r²SCAN predicts that LuPtTaZn (P4mm) has a density ρ of 14.06 g/cc, an average nearest-neighbor distance ⟨d_NN⟩ of 2.812 Å, a lattice parameter a of 3.319 Å, a unit cell dimension c of 6.610 Å and an average Lu-site bond length (10 nearest neighbors) of 3.053 Å.
SevenNet-l3i5 (machine-learned potential) predicts that Mo3Ti (Cmmm) has a shear modulus (VRH average) of 41.25 GPa, a Hill-averaged Young's modulus of 116.4 GPa, a Hill-averaged Poisson ratio of 0.411, a polycrystalline longitudinal elastic wave velocity v_l of 5.605 km s⁻¹, a transverse elastic wave velocity in the polycrystal of 2.177 km s⁻¹ and a Debye temperature (elastic) of 291.5 K.
PET-OMAD-S (machine-learned potential) predicts that C5Mo4Ti4 (Cm) ((010) biaxial strain, ε = +2%) has an energy difference ΔE with respect to the unstrained lattice of 11.78 meV atom⁻¹ and a half-trace of the in-plane stress tensor (compression negative) of 7.806 GPa.
LDA gives O6Pb2TaTi (P4/mmm) a ΔE_f of -2.53 eV atom⁻¹.
rev-vdW-DF2 predicts that manganese(II) iodide (C2/m) has a V/N of 32.7 A^3/atom.
WC predicts that Mg3ZnO4 (R-3m) has a c33 of 336.5 GPa.
PBE+U predicts that FeNaO8S2 (P-3m1) has a highest spin moment of any atom of 4.360 μB.
WC predicts that 2H-silicon carbide (P63mc) (initially wurtzite) has a V/N of 10.5 A^3/atom. Experimentally, it has a volume of 10.34 Å³/atom (diffraction).
LDA predicts that magnesium oxide (P4/mmm) has a V/N of 15.1 A^3/atom. Experiment gives MgO (Fm-3m) a volume of 9.33 Å³/atom (diffraction).
HSE06+D3(BJ) gives Be3Se4Zn (P-43m) a computed electronic band gap of 3.62 eV.
PET-MAD-S 1.6 (machine-learned potential) gives N6SnTi5 (C2/m) a ΔE_f of -1.48 eV atom⁻¹.
GGA-PBE gives LiMnO2 (P2/c) (+1.5% shear strain between [001] and [010]) a highest spin moment of any atom of 3.444 μB, an energy difference ΔE with respect to the unstrained lattice of 0.391 meV atom⁻¹ and a shear stress of 0.877 GPa. As measured, LiMnO2 (Pmmn) has an ordered moment of 3.69 μB (for Mn, at 11 K, by neutron diffraction, on a powder).
BLYP gives zirconium silicate (Cmmm) a computed electronic band gap of 1.48 eV. Experimentally, ZrSiO4 (I41/amd) has a band gap of 7.1 eV (estimate from synchrotron-excited luminescence spectra).
r²SCAN predicts that CGeNb2 (P63/mmc) (with the lattice vectors of Nb2CIn) (remark: without LO-TO splitting) has a top zone-centre optical mode of 594 1/cm.
revPBE gives IrPdSi (Amm2) (with the lattice vectors of PdNiSi) a near-Fermi-level density of states (DOS, window half-width ≈ 0.2 eV) of 0.525 states/eV per atom.
r²SCAN predicts that AgCrS4W (P2/m) has a net magnetization of 0.21 μB per atom.
PBE0 predicts that baddeleyite-type hafnium oxide (-1.5% (100) biaxial strain, out-of-plane dimension fixed) has a computed electronic band gap of 6.32 eV. When unstrained HfO2 (monoclinic, P21/c) is measured, the band gap is 5.7 eV.
PBE+D3(BJ) predicts that AuSbS2 (P4mm) (+2.4% uniaxial strain along [110], other dimensions held) (remark: without LO-TO splitting) has a top zone-centre optical mode of 300 1/cm.
r²SCAN gives Br5Cs3Zn (I4/mcm) a ΔE_f of -1.87 eV atom⁻¹.
r²SCAN gives La4LuO12Sc3 (P-1) a conduction-band effective mass of 1.44 m_0.
SCAN gives BiCo4In (P-6m2) a net magnetization of 0.85 μB per atom.
GGA-PBEsol gives FeO6Sr2Ta (P4/mmm) (+4.5% [100]/[001] shear strain) a near-Fermi-level density of states (DOS, window half-width ≈ 0.2 eV) of 0.267 states/eV per atom, a spin polarisation of the electronic states near the Fermi level of -42.78 %, a highest spin moment of any atom of 3.035 μB, an energy difference ΔE with respect to the unstrained lattice of 6.521 meV atom⁻¹ and a shear stress of 3.777 GPa.
GGA-PBE predicts that a two-dimensional crystal of ordered AlSe0.5S0.5 (with the lattice vectors of Ga2SeS) has an average nearest-neighbor distance ⟨d_NN⟩ of 2.418 Å, a geometric thickness (center to center of the outermost atoms) of 4.774 Å and an average Al-site bond length (4 nearest neighbors) of 2.461 Å.
r2SCAN+D3(BJ) predicts that silicon diselenide (P-3m1) has an energy relative to the Ibam phase of 91.23 meV atom⁻¹.